PET-MAD-S 1.6 (machine-learned potential) predicts that rhombohedral CdTl4P4Se (R3m) (remark: without LO-TO splitting) has a top optical phonon of 304 cm⁻¹.
GGA-PBEsol gives alpha-YDS (uniaxial strain ε = -1% along [001]) an energy relative to the unstrained cell of 0.592 meV/atom and a uniaxial stress, positive in tension of -1.542 GPa.
HSE06+D3(BJ) predicts that monoclinic ZnTeSe2 (C2/m) (same cell size and shape as HgTeSe2) has a computed smallest direct gap of 0.794 eV.
r2SCAN meta-GGA predicts that cubic magnesium selenide (I-43m) has a median energy of the optical transitions of 6.923 eV.
r2SCAN+D3(BJ) predicts that UNTe (P4/nmm) has an energy of formation of -1.44 eV per atom.
HSE06 hybrid DFT predicts that trigonal Mo2IrO6 (P-3m1) (under 10 GPa pressure) (remark: not the ground state) has a density of states within about 0.2 eV of the Fermi level of 0.116 states/eV per atom, a spin polarisation near the Fermi level of 7.44 % and a largest spin moment on one atom of 1.410 μB.
MACE-MPA-0 (machine-learned potential) predicts that tetragonal Nb3TaTi4 (P4/mmm) (remark: doubtful: it relaxed to a cell whose proportions differ from the given one's by over 8%) has a bulk modulus of 106 GPa.
r2SCAN meta-GGA gives CuBi2F8 (C2/m) (remark: doubtful) a hole mass (harmonic mean over directions) of 5.622 m_e.
HSE06 hybrid DFT gives SiSn (P3m1) an elastic constant C33 of 139.2 GPa, an elastic constant C44 of 36.21 GPa, a Poisson's ratio (Hill average) of 0.228, a Vickers hardness (empirical estimate) of 6.463 GPa, a longitudinal speed of sound in a polycrystal of 5.194 km/s and a transverse speed of sound in a polycrystal of 3.082 km/s.
rev-vdW-DF2 gives NiO (I4/mmm) (spins parallel) a density of states within about 0.4 eV of the Fermi level of 0.835 states/eV per atom, a spin polarisation near the Fermi level of -18.36 % and a largest spin moment on one atom of 1.064 μB. Experimentally, NiO (rock salt, Fm-3m) has an ordered moment of 2 μB (for Ni).
PET-OMat-S (machine-learned potential) gives tetragonal MgLa2Cu3Al4 (P-4m2) ((100) in-plane biaxial strain of -3.6%) a volume of 19.2 Å³ per atom.
HSE06 hybrid DFT gives triclinic CrFe2S4 (P-1) (remark: doubtful: it includes the strain energy of another functional's geometry) an energy of formation of -0.34 eV per atom.
PET-MAD-S 1.6 (machine-learned potential) predicts that rhombohedral SrCu6F8 (R-3) has a bulk modulus of 78 GPa.
GGA-PBEsol predicts that rhombohedral SrBiFeZrO6 (R3) (remark: not the ground state) has a volume of 13.1 Å³ per atom.
HSE06 hybrid DFT predicts that monoclinic strontium orthoplumbate (P21/c) has a computed band gap of 3.11 eV. As measured, Sr2PbO4 (Pbam) has an optical gap of 1.75 eV (roughly, at room temperature, by diffuse reflectance, on a powder).
r2SCAN meta-GGA gives cubic PbNbO3 (Pm-3m) (same cell size and shape as PbTiO3) a mean distance to the nearest neighbour of 2.133 Å and a mean distance from the Nb site to its 6 nearest neighbours of 1.970 Å.